DFT results

When Y3Al2InN6 (C2/m) is calculated with r²SCAN+D3(BJ)-ATM, the atomic volume is 12.5 A^3/atom.
When CGe$_{2}$Si$_{4}$Sn (Cm) is calculated with PET-OMat-S (machine-learned potential), the atomic volume is 20.6 A^3/atom.
We ran HSE06+D3(BJ) on PtSe$_{2}$Te$_{2}$Zr (P3m1) (uniaxial [11-20] strain of -0.75%) and found that its atomic volume is 23.4 A^3/atom.
We ran PBEsol on CuHfPdY (F-43m) and found that its atomic volume is 18.7 A^3/atom.
When PPtY (P-6m2) is calculated with WC, the atomic volume is 18.7 A^3/atom.
When SrTa2O6 (C2/m) is calculated with MS-B86bl, the atomic volume is 15.2 A^3/atom. In experiments on SrTa2O6 (Pnma), the volume is 13.12 Å³/atom (diffraction).
When ordered SnS$_{0.5}$Se$_{0.25}$Te$_{0.25}$ (P4mm) is calculated with PBEsol, the atomic volume is 26.5 A^3/atom.
When HgPbS$_{2}$ (Cm) is calculated with PBEsol, the atomic volume is 28.1 A^3/atom.